crystal; symmetry; case; theory; remark; result; expt.
rhombohedral Ga3GeH3Si2Sr3; R3; -; LDA; -; average volume per atom 18 Å³/atom; -
cristobalite-like boron phosphate; -; +2% biaxial strain in the (100) plane; PBEsol+D3; -; electron effective mass m* 1.22 m_0; -
tetragonal B2NP; P-4m2; -; LDA; -; "elastic constant C13 119.8 GPa; elastic constant C33 520.9 GPa; elastic constant C44 258.4 GPa; Poisson's ratio (Voigt–Reuss–Hill average) 0.142; HV (empirical estimate) 33.61 GPa; vL (polycrystal) 12.80 km/s"; -
xenotime-type lutetium arsenate; -; -; PET-OMAD-S (machine-learned potential); -; "shear modulus (VRH average) 55.26 GPa; Young's modulus (Voigt–Reuss–Hill average) 143.4 GPa; elastic constant C11 187.6 GPa; elastic constant C12 54.03 GPa; elastic constant C13 76.49 GPa; elastic constant C33 311.9 GPa"; -
rhombohedral In2N4ScY; R-3m; -; PBEsol; -; "hole effective mass (harmonic mean over directions) 0.609 m_0; shear modulus (VRH average) 96.67 GPa; Young's modulus (Voigt–Reuss–Hill average) 246.7 GPa; elastic constant C11 352.1 GPa; elastic constant C12 113.9 GPa"; -
trigonal Be2MgN2; P-3m1; -; PBEsol; -; average volume per atom 8 Å³/atom; volume = 7.70 Å³/atom (diffraction)
beta-cristobalite SiO2; I-42d; -; LDA; -; average volume per atom 15 Å³/atom; SiO2 (P3221): volume = 12.55 Å³/atom (diffraction)
tetragonal PbTiO3; P4mm; at 5 GPa; PBEsol; -; average volume per atom 12 Å³/atom; PbTiO3 (P4mm) at ambient pressure: volume = 12.68 Å³/atom (298 K, diffraction)
rhombohedral MgSc; R-3m; -; LDA; -; DOS near EF (about ±0.4 eV) 1.112 states/eV per atom; -
B1 niobium carbide; -; -; PBEsol; -; mean free path le of conduction electrons at 300 K 4.095 nm; -
rocksalt titanium carbide; -; -; PBEsol; -; "elastic constant C44 171.0 GPa; Poisson's ratio (Voigt–Reuss–Hill average) 0.214; vL (polycrystal) 10.15 km/s; transverse acoustic velocity vT in polycrystalline form 6.119 km/s; elastic Debye temperature θD 938.1 K"; C44 = 175 GPa, Poisson's ratio = 0.19 (bulk value), longitudinal speed of sound = 10.09 km/s (ceramic, 96% dense, pulse-echo ultrasonic), transverse speed of sound = 6.1 km/s (ceramic, 96% dense, pulse-echo ultrasonic), Debye temperature = 845 K (calorimetric)
anatase (titanium dioxide); -; -; PET-OMAD-S (machine-learned potential); without LO-TO splitting; highest optical phonon frequency at Γ 612 cm-1; highest zone-centre phonon = 639 cm⁻¹ (anatase, powder, Raman)
aluminum arsenide (AlAs); -; -; GFN1-xTB (tight binding); -; average volume per atom 22 Å³/atom; volume = 22.67 Å³/atom (diffraction)
trigonal BInNP; P3m1; -; PBEsol; -; bulk modulus B0 136 GPa; -
wurtzite beryllium oxide; -; -; HSE03; -; calculated band gap 9.2 eV; band gap = 10.2 eV (bromellite)
face-centered tetragonal indium; -; +0.5% biaxial strain in the (001) plane; PET-OMAD-S (machine-learned potential); -; average volume per atom 26 Å³/atom; unstrained In (I4/mmm): volume = 26.02 Å³/atom (diffraction)
rocksalt rubidium iodide; Fm-3m; -; PBEsol0; -; calculated band gap 5.5 eV; band gap = 6.1 eV (rocksalt)
NbRuRhGa; P4mm; -; r2SCAN; -; "DOS near EF (about ±0.2 eV) 0.636 states/eV per atom; avg. Fermi velocity vF 4.031 10⁵ m/s; free-carrier plasma energy averaged over all directions 4.729 eV; Drude plasma frequency for light polarized in the basal plane 4.940 eV; c-axis Drude plasma frequency 4.273 eV; mean ρ0 × λ over crystal directions 11.05 10⁻¹⁶ Ω m²"; -
calcite (calcium carbonate); -; +1.5% uniaxial strain along [0001]; PET-OMAD-S (machine-learned potential); -; "strain energy per atom 0.459 meV atom⁻¹; uniaxial stress (tension positive) 0.844 GPa"; -
MoP; P-6m2; +0.8% uniaxial strain along [0001]; PBEsol; -; mean lateral strain ε_lat -0.261 %; -
tetragonal C2GeSi; P-4m2; -; GW (G₀W₀@PBE); -; calculated lowest direct bandgap 2.590 eV; -
NbWCN; P3m1; -; r2SCAN; doubtful; room-temperature resistivity 25 micro-ohm cm; -
gallium antimonide (GaSb); -; -3.6% biaxial strain in the (001) plane; PBEsol; doubtful: the gap is so narrow that the bands may be crossed or inverted; calculated band gap 0.1 eV; unstrained GaSb (cubic, F-43m): band gap = 0.7 eV (300 K)
rocksalt zirconium nitride; Fm-3m; -2.25% biaxial strain in the (001) plane; r2SCAN; -; calculated band gap 0.0 eV; unstrained ZrN (Fm-3m): band gap = 0 eV (a metal, no gap)